First-principles data

We ran r²SCAN on NbMoO$_4$ (space group C2/m, no. 12) (ε$_{biax}$ = +2.4% in the (010) plane) and found that its volume is 11.9 Å³ per atom. We ran HSE on Ti$_2$N$_2$O (space group Cmc2$_1$, no. 36) and found that its calculated band gap is 3.25 eV. When ordered MoS$_{0.25}$Se$_{1.75}$ (space group P3m1, no. 156) (-3.6% (0001) biaxial strain, out-of-plane dimension fixed) is calculated with PBE+D3(BJ), the calculated smallest direct gap is 1.241 eV. When NaGaH$_4$ (sodium tetrahydridogallate) (space group P4$_2$/nmc, no. 137) is calculated with AM05, the calculated smallest direct gap is 4.241 eV. When CdSbSe$_3$ (space group C2/m, no. 12) (with the lattice vectors of CdSbTe$_3$) is calculated with PBE+D3(BJ), the mean distance to the nearest neighbour is 2.615 Å and the mean distance from the Se site to its 3 nearest neighbours is 2.818 Å. When Ru4GeV (space group P-6) is calculated with GGA-PBE, the volume is 14.6 Å³ per atom. We ran PBE+D3 on Al5As4Sb (space group Cm) and found that its calculated band gap is 1.19 eV. When Cs$_3$As (tricesium arsenide) (space group Fm$\bar{3}$m, no. 225) (under an applied pressure of 2 GPa) is calculated with GGA-PBEsol, the calculated band gap is 0.68 eV. We ran r²SCAN+SOC on LiI (space group Fm-3m) and found that its calculated band gap is 4.65 eV. Experimentally, it has a band gap of 6.1 eV (rock salt, mostly low-temperature values). When CuSbS$_2$ (copper antimony disulphide) (space group Pnma, no. 62) is calculated with GGA-PBEsol, the longest distance from Cu to its first shell of neighbours is 2.288 Å. When GaTe (gallium monotelluride) (space group Pm$\bar{3}$m, no. 221) is calculated with MACE-MPA-0 (machine-learned potential), the volume is 24.5 Å³ per atom. Experimentally, GaTe (C2/m) has a volume of 29.94 Å³/atom (diffraction). When Al3In2N3Sb2 (space group Cm) is calculated with PET-OMAD-S (machine-learned potential), the formation energy is -0.21 eV per atom. When YScInN$_3$ (space group P3m1, no. 156) is calculated with HSE, the calculated band gap is 2.17 eV. We ran GGA-PBEsol on MnFeCoNi5 (space group Pmm2) (-0.5% biaxial strain in the (001) plane) and found that its volume is 10.7 Å³ per atom. When hcp zirconium (+2.25% [0001]/[1$\bar{1}$00] shear strain) is calculated with GGA-PBEsol, the density of states within about 0.2 eV of the Fermi level is 1.016 states/eV per atom, the mean Fermi velocity is 3.302 10⁵ m/s, the energy relative to the unstrained cell is 0.847 meV/atom and the shear stress is 0.523 GPa. When Ru4RhCo3 (space group Pmm2) (+1% biaxial strain in the (001) plane) is calculated with GGA-PBEsol, the lattice constant a is 2.662 Å, the lattice constant b is 4.155 Å, the lattice constant c is 8.961 Å, the density is 11.46 g/cm³, the mean distance to the nearest neighbour is 2.553 Å and the shortest distance from Co to its first shell of neighbours is 2.531 Å.